Simulation summary

Crystal	Space group	System	Theory	Remark	Result	experiment
Sn3GeS2Se6	#156	(0001) in-plane biaxial strain of -0.8%	r2SCAN+D3(BJ)	-	strain along the (0001) plane normal 0.648 %	-
Pt2Sn3S8Se2	#156	uniaxial strain ε = -1.5% along [11-20]	rVV10	-	lowest optical-branch frequency at the BZ center (negative for an imaginary mode) 14.81 1/cm	-
WHf2N3	#71	-	DFT (PBEsol)	-	bulk modulus 310 GPa	-
Zn2SrGe2	#164	-	HSE12	-	calculated bandgap energy 0.00 eV	Zn2SrGe2 (I4/mmm): band gap 0 eV (metallic, no gap)
Co2C	Pnnm	+2.4% uniaxial strain along [100]	OFR2	-	cell volume per atom 8.9 Å³ per atom	unstrained Co2C (Pnnm): volume 9.38 Å³/atom (diffraction)
Pb2TeI2	#166	-	GLLB-SC	-	calculated smallest direct gap 2.527 eV	-
211 MAX phase AlV2C	-	(11-20) in-plane biaxial strain of -0.5%	DFT (PBEsol)	-	cell volume per atom 11.6 Å³ per atom	-
In2MgSeS3	#1	uniaxial strain ε = +1.2% along [100]	SevenNet-0 (machine-learned potential)	-	E_strain 0.272 meV per atom; axial stress under uniaxial loading (tensile positive) 0.272 GPa	-
V3Ti	#63	-	PET-OMat-S (machine-learned potential)	-	lowest optical-branch frequency at the BZ center (negative for an imaginary mode) 87.92 1/cm	-
MgMoTeO6	P312	-	HSEsol	doubtful	effective mass of electrons 1.51 m₀	-
AgSr2LiO4	#123	-	rVV10	-	formation energy -2.02 eV per atom	-
ZnBeTeSe	#26	-	r2SCAN+D3(BJ)-ATM	-	effective mass of electrons 0.32 m₀	-
Al2CaGe2O8	#147	-	rigid-ion Morse (force field)	-	cell volume per atom 13.4 Å³ per atom	-
A15 IrMo3	-	uniaxial strain ε = -1% along [111]	r2SCAN meta-GGA	without LO-TO splitting	highest Γ-point phonon frequency 272 1/cm	-
Pb2AsI	#166	-	r2SCAN meta-GGA	-	calculated bandgap energy 0.00 eV	-
ScNb2Si	P4/mmm	-	optB86b-vdW	-	formation energy -0.28 eV per atom	-
GaAu3La2	#25	-	r2SCAN meta-GGA	-	density 10.83 g/cc; average nearest-neighbor distance 2.845 Å; a 3.807 Å; lattice parameter b 4.621 Å; cell length c 8.176 Å; mean La-site bond distance (CN = 12) 3.303 Å	-
Mg7CdO8	Pmmm	on the lattice of Mg7ZnO8	DD-r2SCANH	-	calculated bandgap energy 6.67 eV	-
fcc Ir	-	uniaxial strain ε = -2.25% along [111]	MGGAC	-	density of states within about 0.2 eV of the Fermi energy 0.878 states/eV per atom; ⟨v_F⟩ 8.031 10⁵ m/s; ħω_p (directional average) 10.67 eV; unscreened plasma energy in the basal plane 10.65 eV; intraband plasma energy for polarisation parallel to the c axis 10.71 eV; direction-averaged resistivity scaling figure of merit (ρ_0λ) 3.789 10⁻¹⁶ Ω m²	Ir (Fm-3m): product of resistivity and mean free path 3.8 10⁻¹⁶ Ω m² (film, 295 K, by Fuchs' model, Fuchs-Sondheimer fit of resistivity against thickness)
CsClF6	R-3	-	SevenNet-l3i5 (machine-learned potential)	-	bulk modulus 12 GPa	-
In2V2N	#166	-	DFT (PBEsol)	doubtful: two programs disagree under PBEsol	ρλ along the c-axis 11.85 10⁻¹⁶ Ω m²	-
Mg2Be2STe3	#115	-	MACE-MPA-0 (machine-learned potential)	-	elastic stiffness constant C44 7.95 GPa; ν (Hill average) 0.379; polycrystalline longitudinal elastic wave velocity v_l 4.099 km/s; speed of sound (shear waves, polycrystal) 1.811 km/s; Θ_D (elastic) 206.4 K	-
AgPtCd2	#47	in the unit cell of Mg2PtAg	optB88-vdW	-	calculated bandgap energy 0.00 eV	-
VNi2AgS4	#111	uniaxial strain ε = +2.4% along [110]	DFT-LDA	-	density of states within about 0.2 eV of the Fermi energy 0.790 states/eV per atom; spin polarization around the Fermi energy -47.42 %; maximum site-projected spin moment 0.526 Bohr magnetons	-